DFT-PBEsol gives YPd2Si2 (space group I4/mmm) (on the lattice of YNi2Si2) an electronic DOS in a window of about ±0.2 eV centered on the Fermi energy of 0.432 states/eV per atom, an isotropically averaged Drude plasma energy of 5.809 eV, a Drude ħω_p (ab-plane component) of 4.951 eV, a Drude plasma frequency for light polarized along c of 7.227 eV, a ⟨ρλ⟩ (orientational average) of 10.12 10⁻¹⁶ Ω m² and a bulk resistivity × MFP, basal plane of 12.96 10⁻¹⁶ Ω m².
WC gives gallium monoarsenide (GaAs) (space group F-43m, #216) (in the GaP lattice) a calculated band gap E_g of 1.15 eV. When unstrained GaAs (F-43m) is measured, the band gap is 1.43 eV (bulk).
PET-OMat-S+D3(BJ) (machine-learned potential) gives Cd2IP (space group R3m, #160) (ε_biax = -1% in the (0001) plane) a lowest q = 0 optical phonon frequency ν_opt (minus sign if imaginary) of 29.11 cm⁻¹.
DFT-PBEsol gives Se2Sn3Te (space group P-3m1, #164) a compression modulus of 53 GPa.
DFT-PBEsol predicts that BiTiO3 (space group R3m) has a V/N of 12.3 Å^3/atom.
WC gives AgCu2In (space group F-43m) (at 8 GPa) an electronic DOS in a window of about ±0.2 eV centered on the Fermi energy of 0.253 states/eV per atom and an average electron speed at the Fermi level of 13.26 10⁵ m/s.
DFT-PBE predicts that Ba3O9PbTi2 (space group Amm2, #38) (at p = 8 GPa) (remark: doubtful) has an orientationally averaged effective hole mass (harmonic average) of 1.373 m0.
rev-vdW-DF2 gives CrMoSe6Sn (space group P3m1, #156) a magnetization M of 0.25 Bohr magnetons per atom.
DFT-PBEsol gives InO3Sc (space group R32, #155) a calculated band gap E_g of 2.84 eV.
DFT-PBE predicts that ordered BaZr0.5Ti0.5O3 (space group P4/mmm, #123) has a V/N of 14.2 Å^3/atom.
MACE-MPA-0 (machine-learned potential) predicts that Ga3O6Sc (space group P-3m1, #164) has a compression modulus of 174 GPa.
CHGNet 0.3.0+D3(BJ) (machine-learned potential) gives wurtzite AlSb (space group P63mc) (+0.75% biaxial strain in the (0001) plane) a strain energy E_s of 0.519 meV atom⁻¹ and an average in-plane stress (σ_xx + σ_yy)/2 (tensile > 0) of 0.379 GPa.
HSE06@PBE predicts that Ca2ZnN2 (space group I4/mmm) (+2.4% biaxial strain in the (001) plane, other dimensions held) has a calculated band gap E_g of 1.87 eV. Experiment gives unstrained Ca2ZnN2 (crystalline Ca2ZnN2, I4/mmm) a band gap of 1.6 eV (powder).
DFT-PBEsol predicts that AgTe2V (space group R-3m, #166) (remark: not the ground state) has an electronic DOS in a window of about ±0.2 eV centered on the Fermi energy of 0.891 states/eV per atom, an average electron speed at the Fermi level of 1.683 10⁵ m/s, a near-E_F spin polarization of 90.41 %, a max. atomic spin moment m_s of 2.022 μ_B, an isotropically averaged Drude plasma energy of 2.386 eV and a Drude ħω_p (ab-plane component) of 2.602 eV.
MACE-MPA-0 (machine-learned potential) predicts that CdO6OsSr2 (space group Fm-3m, #225) has a compression modulus of 119 GPa.
PBE+D3(BJ) gives Se2TaTe2V (space group P-6m2, #187) (in the TaNbSe2Te2 lattice) a calculated band gap E_g of 0.00 eV.
DFT-PBE predicts that S8Sn3Zr (space group R-3m, #166) (under uniaxial strain of -3% in the [0001] direction) has a lattice parameter a of 7.510 angstrom, a unit cell dimension c of 17.68 angstrom, a density of 4.059 g/cm3, a mean distance to the closest neighbouring atom of 2.591 angstrom, a distance from sulfur to the closest atom in its first coordination shell of 2.583 angstrom and a maximum first-shell S–neighbour separation r_max of 2.605 angstrom.
DFT-PBE predicts that O4TiW (space group Cmmm, #65) ([100] axis strained by +3.6%, remaining dimensions unchanged) has a mean distance to the closest neighbouring atom of 2.023 angstrom, a distance from oxygen to the closest atom in its first coordination shell of 2.021 angstrom and a maximum first-shell O–neighbour separation r_max of 2.036 angstrom.
DFT-PBEsol gives B1 zirconium(IV) carbide (remark: doubtful) a V/N of 12.7 Å^3/atom. In the lab, it shows a volume of 12.98 Å³/atom (298 K, diffraction).
DFT (LDA) gives rutile TiO2 (space group P42/mnm) (remark: without LO-TO splitting) a maximum zone-center phonon frequency (no LO-TO splitting) of 825 cm⁻¹. In experiments on it, the highest zone-centre phonon is 826 cm⁻¹ (rutile, B2g, highest Raman-active mode).
GLLB-SC predicts that CO8Si3 (space group C2, #5) has an electron effective mass of 0.56 m0.
DFT-r2SCAN predicts that CoZrTa2O8 (space group P2) has a max. atomic spin moment m_s of 2.710 μ_B.
DFT-PBEsol gives ordered SrZr0.5Ti0.5O3 (space group I4/m, #87) a V/N of 12.7 Å^3/atom.
Stillinger-Weber (force field) predicts that wurtzite mercury(II) telluride (ε_biax = -0.75% in the (11-20) plane) has a lowest q = 0 optical phonon frequency ν_opt (minus sign if imaginary) of 37.56 cm⁻¹.